| crystal | symmetry | system | observed | method | remark | calculated E$_{g}$ [eV] |
|---|---|---|---|---|---|---|
| Zr$_{6}$Zn$_{5}$In | Immm, #71 | (001) slab, t$_{film}$ = 6.5 Å | - | r²SCAN | - | 0.00 |
| IrPt$_{3}$Ni$_{3}$ | R$\bar{3}$, #148 | - | - | HISS | - | 0.00 |
| K$_{2}$N$_{2}$F | C2/m, #12 | (010) slab, t$_{film}$ = 3.8 Å | - | GGA-PBEsol | - | 0.00 |
| Hf3TiP4 | P3m1 | - | - | GGA-PBEsol | - | 0.00 |
| In6P2As3Sb | Pmm2 | - | - | HSE | - | 0.23 |
| Ti$_{4}$Pd$_{4}$Zn | I4/mmm, #139 | (001) slab, t$_{film}$ = 5.7 Å | - | HSE | - | 0.00 |
| Ca$_{2}$Pd$_{2}$Ag | Immm, #71 | (100) slab, t$_{film}$ = 8.9 Å | - | GGA-PBEsol | - | 0.00 |
| vacancy-ordered double perovskite Rb$_{2}$ZrCl$_{6}$ | Fm$\bar{3}$m, #225 | (111) slab, t$_{film}$ = 11.7 Å | - | r²SCAN+rVV10 | - | 4.06 |
| Au$_{8}$CdInSb$_{6}$ | Immm, #71 | - | - | SOGGA | - | 0.00 |
| NaHClBr | Cm, #8 | (010) slab, t$_{film}$ = 4.4 Å | - | GW (G0W0@r²SCAN) | doubtful | 8.99 |
| AlGeO3 | P-31m | (10-10) surface, 4.2 Å film | - | HSE | - | 4.34 |
| CdHg$_{2}$SeTe$_{2}$ | C2, #5 | - | - | RS-DDH | - | 1.79 |
| TiNb | P4/mmm, #123 | - | - | r²SCAN+SOC | - | 0.00 |
| Zn$_{2}$OSe | I$\bar{4}$2d, #122 | (110) slab, t$_{film}$ = 5.4 Å | - | HSE | - | 2.60 |
| LiO | P$\bar{6}$m2, #187 | - | LiO (P63/mmc): optical gap = 3.0 eV (powder, 295 K, UV/Vis diffuse reflectance) | GGA-PBEsol | - | 1.67 |
| ε-In$_{2}$S$_{3}$ | - | (11$\bar{2}$0) slab, t$_{film}$ = 13.1 Å | bulk In2S3 (I41/amd): band gap = 2.1 eV | HSE | - | 1.39 |